DFT results

## ZrPtGe in No. 216
HSE06 results
calculated band-gap energy: 1.58 eV

## ilmenite-type zinc tin trioxide
optB88-vdW results
calculated band-gap energy: 1.21 eV
measured: band gap 3.7 eV (powder, optical absorption)

## Cu6AsN in No. 225
TPSSh results
calculated band-gap energy: 1.37 eV

## Ag3Y6Al2In in No. 71, on the lattice of Mg3Y6Al2In
HSE12s results
calculated band-gap energy: 0.00 eV

## Cs2AuAs in No. 63
DD-RSH-CAM results
calculated band-gap energy: 1.82 eV

## MoPAs in No. 36, -2.25% biaxial strain in the (001) plane
LAK results
calculated band-gap energy: 0.00 eV

## Na3LiCl3Br in No. 123
LDA (VWN) results
calculated band-gap energy: 4.65 eV

## Li4CuNBrCl in Imm2, -1% biaxial strain in the (010) plane
GW (G₀W₀@r2SCAN) results
calculated band-gap energy: 2.02 eV

## BaLaCoO4 in No. 107
PBEsol+SOC results
calculated band-gap energy: 0.00 eV

## Sn2Si3 in No. 12
HSE06 results
calculated band-gap energy: 0.71 eV

## SrCdH2O2F2 in Pm, on the lattice of CaCdH2O2F2
HSE06 results
calculated band-gap energy: 5.17 eV

## 2H-molybdenum(IV) telluride, +3% shear strain between [1-100] and [0001]
HSEsol results
calculated band-gap energy: 1.16 eV
measured: unstrained MoTe2 (2H, P63/mmc): band gap 1.0 eV (indirect, bulk)

## Ca3CuAl3Sn2 in P-62m
r2SCAN results
calculated band-gap energy: 0.00 eV

## Zr2AlSb3 in No. 115
SCAN results
calculated band-gap energy: 0.00 eV

## TiWN2 in I41/amd
PBEsol results
calculated band-gap energy: 0.00 eV

## Fr2KInH2F4 in No. 139
HSE06 results
calculated band-gap energy: 6.26 eV

## AgCuAl2O4 in No. 187, -3.6% biaxial strain in the (0001) plane, other dimensions held
M06-SX results
calculated band-gap energy: 3.02 eV

## HgInAt4 in I-4
r2SCAN+SOC results
calculated band-gap energy: 0.00 eV

## CaBiS2Br in No. 12
DD-RSH-CAM results
calculated band-gap energy: 3.10 eV

## TiMn2 in No. 139
SCAN results
calculated band-gap energy: 0.00 eV

## Zr7TiC2N2 in No. 44
PBEsol+DMFT results
calculated band-gap energy: 0.00 eV

## Cs2NaInI4 in P2/m, +2% biaxial strain in the (001) plane
HSE06 results
calculated band-gap energy: 3.42 eV

## Ti2Ge in No. 140
PBEsol results
calculated band-gap energy: 0.00 eV

## Zr2Si2TeSe in No. 99, +2% biaxial strain in the (110) plane, other dimensions held
HSE06 results
calculated band-gap energy: 0.00 eV